{"formula": "RuCoSi4", "sg": "P4/mmm", "xc": "r2SCAN+rVV10", "remark": "doubtful: it includes the strain energy of another functional's geometry", "heat of formation [eV per atom]": -0.3}
{"formula": "trigonal Cs2RbGe3I9", "sg": "P-3m1", "xc": "PET-OMAD-S (machine-learned potential)", "heat of formation [eV per atom]": -1.0}
{"formula": "TiCu", "sg": "R-3m", "lab value": "TiCu (P4/nmm): formation enthalpy = -19.2 kJ/mol (powder, high-temperature calorimetry)", "xc": "revTPSS", "remark": "doubtful: it includes the strain energy of another functional's geometry", "heat of formation [eV per atom]": 0.1}
{"formula": "ScNbSe2Te2", "sg": "P-6m2", "xc": "rev-vdW-DF2", "heat of formation [eV per atom]": -0.8}